DFT results

Formula  Symmetry  System  Functional  Remark  Result  experiment
Hg3Be5S7Se  #156  -  DFT (PBEsol)  -  mean atomic volume 18 Å³/atom  -
CdMg3S3Se  #38  -  PET-MAD-S 1.6 (machine-learned potential)  -  Voigt–Reuss–Hill shear modulus 18.95 GPa; aggregate Young's modulus Y (VRH) 51.07 GPa; Hill-averaged Poisson ratio 0.348; polycrystalline P-wave velocity 5.122 km/s; transverse elastic wave velocity in the polycrystal 2.474 km/s; Debye temperature ΘD from the average sound velocity 286.4 K  -
SrCaTiO4  Cmcm  on the lattice of SrCaGeO4  mBJ  doubtful  effective mass of electrons 0.76 m_e  -
LuScB2O6  #148  -  hybrid DFT (HSE06)  -  mean atomic volume 11 Å³/atom  -
Hg2Mn2SeTe3  P3m1  -  DFT (r2SCAN)  -  ΔEf -0.4 eV atom⁻¹  -
TaMoRuRh5  #25  lattice fixed to that of TaMoRuCo5  DFT (LDA)  -  electronic DOS in a window of about ±0.2 eV centered on the Fermi energy 0.465 states/eV per atom  -
PrAgAl3  #107  -  hybrid DFT (HSE06)  -  computed E_gap 0.0 eV  -
BaSiCl6  Fm-3m  -  PBEsol+D3  doubtful  mh* (harmonic average over directions) 3.079 m_e  -
Heusler MnPd2In  -  ε_biax = +3% in the (001) plane  DFT (r2SCAN)  -  average in-plane stress (σxx + σyy)/2 (tensile > 0) 1.753 GPa  -
Zr2Ti4TaMoGe4  I4mm  -  hybrid DFT (HSE06)  -  electronic DOS in a window of about ±0.4 eV centered on the Fermi energy 0.553 states/eV per atom  -
ScTlSe2O8  #164  -  vdW-DF-cx  -  effective mass of electrons 0.61 m_e  -
Se  #67  -  r²SCAN+D3(BJ)  -  cell parameter a 4.188 angstrom; b-axis length 10.30 angstrom; unit-cell parameter c 5.505 angstrom; calculated density 4.420 g/cm^3; average nearest-neighbour interatomic distance 2.158 angstrom; shortest Se–X distance (X in the first shell) 2.158 angstrom  Se (hexagonal (metallic), P3121): density = 4.79 g/cm³
Zn2Cd2SSe3  #113  lattice fixed to that of Mg2Zn2SSe3  B3PW91  -  reflectance at 589 nm 18.69 %; refractive index at 589 nm 2.523; optical constant k at λ = 589 nm 0.000; refractive index at 193 nm 3.234; optical constant k at λ = 193 nm 1.466  -
Nb3TiB2Sn2  #156  -  DFT (PBEsol)  -  lowest ω_opt(Γ) (< 0 if imaginary) 74.70 1/cm  -
CsScS2  #166  -  WC  -  mh* (harmonic average over directions) 0.498 m_e  -
CdTaNO2  #99  -  RPA@r²SCAN  -  ΔEf -1.5 eV atom⁻¹  -
ZrAl3-type MnPd3  -  -  rMS-RPBEl  -  electronic DOS in a window of about ±0.2 eV centered on the Fermi energy 0.802 states/eV per atom; near-EF spin polarization -15.18 %; maximum local spin moment 4.135 μ_B  ordered moment = 4.1 μB (tetragonal, for Mn, 77 K)
TaCrPt6  #187  -  DFT (LDA)  -  electronic DOS in a window of about ±0.2 eV centered on the Fermi energy 0.883 states/eV per atom; near-EF spin polarization 45.15 %; maximum local spin moment 2.649 μ_B  -
CsAuS  #63  -  N12  -  mean atomic volume 34 Å³/atom  -
Rb2CuNiCl6  P-3m1  +2% biaxial strain in the (0001) plane  DFT (r2SCAN)  doubtful  near-EF spin polarization -100 %  -
ordered HgS0.75Se0.25  #156  -  DFT (r2SCAN)  doubtful: it includes the strain energy of another functional's geometry  ΔEf -0.2 eV atom⁻¹  -
SbOBr  #129  -  HSE03  -  onset energy of strong light absorption (abs. coeff. 10/μm) 3.807 eV; reflectance at 589 nm 21.28 %; refractive index at 589 nm 2.713; optical constant k at λ = 589 nm 0.000; refractive index at 193 nm 2.044; optical constant k at λ = 193 nm 2.565  -
YIn2AlN4  #139  lattice fixed to that of ScIn2AlN4  hybrid DFT (HSE06)  -  computed lowest direct band-gap energy E_dir 2.345 eV  -
K3NiO2  #136  -  rSCAN  -  maximum local spin moment 0.848 μ_B  -
In2Ga3Al2P7  #160  uniaxial strain ε = +0.75% along [1-100]  DFT (PBEsol)  doubtful  effective mass of electrons 0.13 m_e  -
GaP  #166  -  GFN1-xTB (tight binding)  -  mean atomic volume 24 Å³/atom  GaP (F-43m): volume = 20.24 Å³/atom (diffraction)
LiIrS2  #164  -  HISS  -  c13 40.68 GPa; c33 96.23 GPa; c44 30.59 GPa; Hill-averaged Poisson ratio 0.265; polycrystalline P-wave velocity 4.654 km/s; transverse elastic wave velocity in the polycrystal 2.632 km/s  -
C4H7BrINS2  #9  under an applied pressure of 3 GPa  PET-OMAD-S+D3(BJ) (machine-learned potential)  -  lowest ω_opt(Γ) (< 0 if imaginary) -92.66 1/cm  -
Ir3Ni2Cu  P3m1  -  DFT (PBEsol)  -  mean atomic volume 13 Å³/atom  -
LiNbIrAl  #216  -  WC  -  polycrystalline P-wave velocity 5.774 km/s; transverse elastic wave velocity in the polycrystal 3.244 km/s; Debye temperature ΘD from the average sound velocity 441.9 K  -
Sn2Pb2HgSe5  #8  -  PET-OMat-S (machine-learned potential)  -  ΔEf -0.4 eV atom⁻¹  -
CoCuAuAgSn4  #8  -  DFT (PBEsol)  -  calculated density 9.561 g/cm^3; average nearest-neighbour interatomic distance 2.581 angstrom; cell parameter a 12.82 angstrom; b-axis length 4.107 angstrom; unit-cell parameter c 7.184 angstrom; β angle of the conventional unit cell 124.0 degrees  -